{"formula": "Ir2NiPt", "sg": "Pmm2, No. 25", "xc": "MS-PBEl", "DOS near E_F (about ±0.2 eV) [states/eV per atom]": 1.105, "⟨v_F⟩ [10⁵ m/s]": 3.316}
{"formula": "P3Rh4Sr", "sg": "P4/mmm, No. 123", "case": "[110], [001] shear strain component = +3.6%", "xc": "HSE06", "DOS near E_F (about ±0.2 eV) [states/eV per atom]": 0.240}
{"formula": "Ag4In3Ni", "sg": "P2/m, No. 10", "case": "(100) plane strained biaxially by +3%, remaining dimensions unchanged", "xc": "PBEsol", "DOS near E_F (about ±0.2 eV) [states/eV per atom]": 0.353, "total energy per atom referenced to zero strain [meV per atom]": 18.32, "average in-plane stress (σ_xx + σ_yy)/2 (tensile > 0) [GPa]": 5.020}
{"formula": "PdSc2Si2", "sg": "C2/m, No. 12", "case": "+1.2% uniaxial deformation along [001]", "xc": "PBEsol", "remark": "doubtful: the average over energy may be far from the value at the Fermi level itself, and can even change the other way", "DOS near E_F (about ±0.2 eV) [states/eV per atom]": 0.716}
{"formula": "KAsTe3", "sg": "Immm", "xc": "PBEsol", "DOS near E_F (about ±0.2 eV) [states/eV per atom]": 0.443}
{"formula": "MgRh2Ta", "sg": "Fm-3m, No. 225", "xc": "r2SCAN+SOC", "DOS near E_F (about ±0.2 eV) [states/eV per atom]": 0.713}
{"formula": "B4Mn", "sg": "Pnnm, No. 58", "case": "+2.25% uniaxial deformation along [100]", "xc": "r2SCAN", "DOS near E_F (about ±0.2 eV) [states/eV per atom]": 0.122, "spin polarization around the Fermi energy [%]": -19.01, "maximum local spin moment [μB]": 0.706, "total energy per atom referenced to zero strain [meV per atom]": 5.623, "uniaxial stress (tension positive) [GPa]": 11.19}
{"formula": "Cu4Ni4Ru", "sg": "I4/mmm, No. 139", "xc": "r2SCAN", "DOS near E_F (about ±0.2 eV) [states/eV per atom]": 0.794, "spin polarization around the Fermi energy [%]": -57.89, "maximum local spin moment [μB]": 1.616}
{"formula": "MoSi2-type AlCr2", "case": "+1% uniaxial deformation along [001]", "xc": "HSE06", "DOS near E_F (about ±0.2 eV) [states/eV per atom]": 0.452, "⟨v_F⟩ [10⁵ m/s]": 5.051}
{"formula": "LiPd2Sb", "sg": "Fm-3m, No. 225", "xc": "HSE06", "DOS near E_F (about ±0.2 eV) [states/eV per atom]": 0.314, "⟨v_F⟩ [10⁵ m/s]": 10.39}
{"formula": "Hf3NiO", "sg": "Cmcm, No. 63", "case": "in the Hf3NiN lattice", "xc": "HSE06", "DOS near E_F (about ±0.2 eV) [states/eV per atom]": 0.452}
{"formula": "Si2W3", "sg": "P4/mbm, No. 127", "case": "(001) plane strained biaxially by +2%, remaining dimensions unchanged", "xc": "PBEsol", "DOS near E_F (about ±0.2 eV) [states/eV per atom]": 0.546, "total energy per atom referenced to zero strain [meV per atom]": 19.82, "average in-plane stress (σ_xx + σ_yy)/2 (tensile > 0) [GPa]": 10.53}
{"formula": "OPZr3", "sg": "R-3, No. 148", "xc": "revTPSS", "DOS near E_F (about ±0.2 eV) [states/eV per atom]": 0.416}
{"formula": "CsCl-type AlFe", "xc": "r2SCAN", "DOS near E_F (about ±0.2 eV) [states/eV per atom]": 1.056, "⟨v_F⟩ [10⁵ m/s]": 3.174, "spin polarization around the Fermi energy [%]": -81.93, "maximum local spin moment [μB]": 0.826, "total-energy difference E − E_Pnma [meV per atom]": 77.86, "observed": "ordered moment = 0 μB (for Fe)"}
{"formula": "Co2Mg3Mn", "sg": "P4/mmm, No. 123", "case": "in the MnCo2Tl3 lattice", "xc": "rVV10", "DOS near E_F (about ±0.2 eV) [states/eV per atom]": 1.023, "spin polarization around the Fermi energy [%]": -62.13, "maximum local spin moment [μB]": 3.921}
{"formula": "Co2CuTi3", "sg": "P4/mmm, No. 123", "case": "[001], [100] shear strain component = +2.25%", "xc": "HSEsol", "DOS near E_F (about ±0.2 eV) [states/eV per atom]": 0.841, "total energy per atom referenced to zero strain [meV per atom]": 1.091, "σ_shear [GPa]": 1.193}
{"formula": "CaLi", "sg": "Pm-3m, No. 221", "xc": "LDA", "DOS near E_F (about ±0.2 eV) [states/eV per atom]": 0.959, "⟨v_F⟩ [10⁵ m/s]": 5.028, "Voigt–Reuss–Hill shear modulus [GPa]": 10.00, "VRH-averaged elastic modulus E [GPa]": 25.39, "elastic stiffness c11 [GPa]": 27.29, "elastic stiffness c12 [GPa]": 13.91}
{"formula": "MoNiTi2", "sg": "P4/mmm, No. 123", "xc": "revTPSS", "DOS near E_F (about ±0.2 eV) [states/eV per atom]": 0.930, "⟨v_F⟩ [10⁵ m/s]": 2.969}
{"formula": "CoNiSe3", "sg": "Cmc21, No. 36", "xc": "mBEEF", "DOS near E_F (about ±0.2 eV) [states/eV per atom]": 0.598}
{"formula": "L11 CuPt", "case": "uniaxially strained by -1.5% along [11-20], zero transverse strain", "xc": "rMGGAC", "remark": "doubtful: the run may have ended in a false, metastable or unconverged electronic or spin state", "DOS near E_F (about ±0.2 eV) [states/eV per atom]": 0.488, "⟨v_F⟩ [10⁵ m/s]": 6.858}
{"formula": "In3As2Sb", "sg": "P-3m1", "xc": "r2SCAN", "DOS near E_F (about ±0.2 eV) [states/eV per atom]": 0.440}
{"formula": "Pd5Ti3", "sg": "P4/mmm, No. 123", "xc": "WC", "DOS near E_F (about ±0.2 eV) [states/eV per atom]": 0.692}
{"formula": "C3NbWZr", "sg": "P3m1, No. 156", "xc": "MS2", "DOS near E_F (about ±0.2 eV) [states/eV per atom]": 0.344}
{"formula": "Heusler Co2FeGe", "sg": "Fm-3m, No. 225", "case": "under biaxial strain of +1% in the (001) plane", "xc": "PBEsol", "remark": "doubtful: the average over energy may be far from the value at the Fermi level itself, and can even change the other way", "DOS near E_F (about ±0.2 eV) [states/eV per atom]": 1.204}